Computed values

rhombohedral ScInSe2 [R-3m, rhombohedral]
functional: r2SCAN+rVV10
heat of formation: -1.36 eV per atom

tetragonal SrBi2Sb2O9 [I4/mmm, tetragonal]
functional: HSE06
computed VBM–CBM gap: 2.27 eV

hexagonal RaSrPt2 [P-6m2, hexagonal]
functional: r2SCAN
net spin moment: 0.00 μ_B/atom

titanite-type CaGe2O5 [C2/c, monoclinic]
functional: r2SCAN+rVV10
V/N: 11.3 Å³/atom
observed: CaGe2O5 (P1): volume = 11.28 Å³/atom (diffraction)